Calculated properties

## Ge₃C (space group R3m)
PBE results
formation energy: 0.6 eV atom⁻¹

## Cd₃SSeTe (space group P3m1), substitutional I impurity at the Te site, 1 in 4
SevenNet-0 (machine-learned potential) results
ΔE_sub: -0.3 eV

## BaSr₂HfTi₂O₉ (space group P3̄m1)
WC results
remark: doubtful: it includes the strain energy of another functional's geometry
mixing enthalpy with respect to P3̄m1 Ba₃HfTi₂O₉ and P3̄m1 Sr₃HfTi₂O₉: 4.453 meV atom⁻¹

## Ta2W2Ge3Si5 (space group Pm), neutral Ta vacancy (next to 3 Ge and 7 Si), 24-atom cell, from the pure elements
rev-vdW-DF2 results
remark: doubtful: it includes the strain energy of another functional's geometry
formation enthalpy: 3.1 eV

## ordered Cs₀.₅Rb₀.₅H (space group R3̄m)
HSE06 results
computed electronic band gap: 3.3 eV

## rutile-type MgH₂, (001) facet, 9.0 Å film
r2SCAN+D4 results
remark: doubtful: it includes the strain energy of another functional's geometry
surface energy per unit area: 0.8 J/m2

## ordered Sn₀.₅Ge₀.₅Se (space group Pmn2₁)
LDA results
remark: doubtful: it includes the strain energy of another functional's geometry
formation energy: -0.3 eV atom⁻¹

## ordered Si₀.₅Ge₀.₂₅Sn₀.₂₅ (space group P3m1), neutral Sn-site vacancy, 36-atom cell
r2SCAN results
mean outward NN displacement Δr around the defect: -0.517 Å
max. displacement of host atoms: 0.683 Å

## alpha-WSi₂, (001) facet, 11.8 Å film
PBE results
workfunction: 4.5 eV
expt.: WSi2 (I4/mmm): work function 4.62 eV

## In₂Al₃P₂As₃ (space group R3m)
PBE results
hole eff. mass (directional harmonic avg.): 0.244 mₑ

## tetragonal TlInSe₂ (space group I4/mcm), (101) facet, 5.2 Å film
PBE results
computed direct gap Eg,dir: 1.564 eV
expt.: TlInSe2 (TlSe type, I4/mcm): smallest direct gap 1.36 eV (single crystal, forbidden direct transition, extrapolated to zero pressure, optical absorption)

## Al₃NPSb (space group Cm), (010) facet, 3.6 Å film
PBEsol results
E_vac − E_CBM: 3.9 eV

## Mo₃Al (space group Immm), (010) facet, 6.6 Å film
PW91 results
workfunction: 4.5 eV

## Hf2SnS5O, sheet
PBEsol results
remark: doubtful
valence band maximum below the vacuum level: 6.2 eV

## ordered Ni₃Ge₀.₅Si₀.₅ (space group P4/mmm), neutral Ge-on-Ni antisite (next to 8 Ni and 4 Si), 32-atom cell, from the pure elements
SevenNet-l3i5 (machine-learned potential) results
formation enthalpy: 0.6 eV

## rock-salt KI
SevenNet-0 (machine-learned potential) results
mean atomic volume: 47 Å3/atom
expt.: volume 44.09 Å³/atom (diffraction)

## HfZrN2 (space group C2/m)
SevenNet-l3i5 (machine-learned potential) results
softest optical mode frequency at q = 0 (negative if unstable): 123.5 1/cm

## Heusler Ni₂MnSn (space group Fm3̄m)
PBE results
density of states within about 0.2 eV of the Fermi energy: 0.641 states/eV per atom
⟨vF⟩: 4.557 10⁵ m/s
spin polarization around the Fermi energy: -25.79 %
highest spin magnetic moment among all atomic sites: 3.564 μ_B

## Mn₂IrGe (space group F4̄3m), (110) facet, 4.1 Å film
r2SCAN results
density of states within about 0.2 eV of the Fermi energy: 0.655 states/eV per atom
spin polarization around the Fermi energy: -39.01 %
highest spin magnetic moment among all atomic sites: 4.032 μ_B

## LiLaVO₄ (space group P4/nmm), (100) facet, 5.7 Å film
r2SCAN results
density of states within about 0.2 eV of the Fermi energy: 0.244 states/eV per atom
highest spin magnetic moment among all atomic sites: 0.770 μ_B

## monoclinic Ga₂O₃, (100) facet, 17.9 Å film
PBE results
remark: doubtful: it includes the strain energy of another functional's geometry
surface energy per unit area: 0.4 J/m2

## Sc₂PCl₃ (space group P4/mmm), substitutional S impurity at the Cl site (4-fold site), 8.33% S
PBEsol results
remark: doubtful
density of states within about 0.4 eV of the Fermi energy: 0.299 states/eV per atom

## InAlO₃ (space group Cm)
LDA results
computed electronic band gap: 2.0 eV

## HgTiN2 (space group P3m1), (11-20) surface, 3.4 Å film
PBE results
E_vac − E_CBM: 2.8 eV

## ordered SnS₁.₅Te₀.₅ (space group P3m1), substitutional Sb impurity at the Te site, 1 in 4
PBEsol results
remark: doubtful: it includes the strain energy of another functional's geometry
ΔE_sub: 0.4 eV

## In (space group I4/mmm)
PBEsol results
density of states within about 0.4 eV of the Fermi energy: 0.437 states/eV per atom

## B2 RuAl (space group Pm3̄m), (110) facet, 8.4 Å film
PBEsol results
density of states within about 0.2 eV of the Fermi energy: 0.862 states/eV per atom

## GaAl₃P₂Sb₂ (space group R3m), (112̄0) facet, 6.2 Å film
PET-OMAD-S (machine-learned potential) results
surface energy per unit area: 0.7 J/m2

## PdZnAl₄ (space group R3̄m), neutral Zn-on-Pd antisite, 24-atom cell
WC results
density of states within about 0.4 eV of the Fermi energy: 0.307 states/eV per atom

## ZrSnHf₂Si₂O₁₂ (space group C2)
LDA results
electron band mass: 0.90 mₑ

## TiBr₄ (space group C2/c)
HSE06 results
computed electronic band gap: 2.8 eV

## rosiaite (PbSb₂O₆)
PBEsol results
computed electronic band gap: 2.0 eV
expt.: optical gap 3.54 eV (taking the edge as indirect, at an unstated temperature, by diffuse reflectance, on a powder)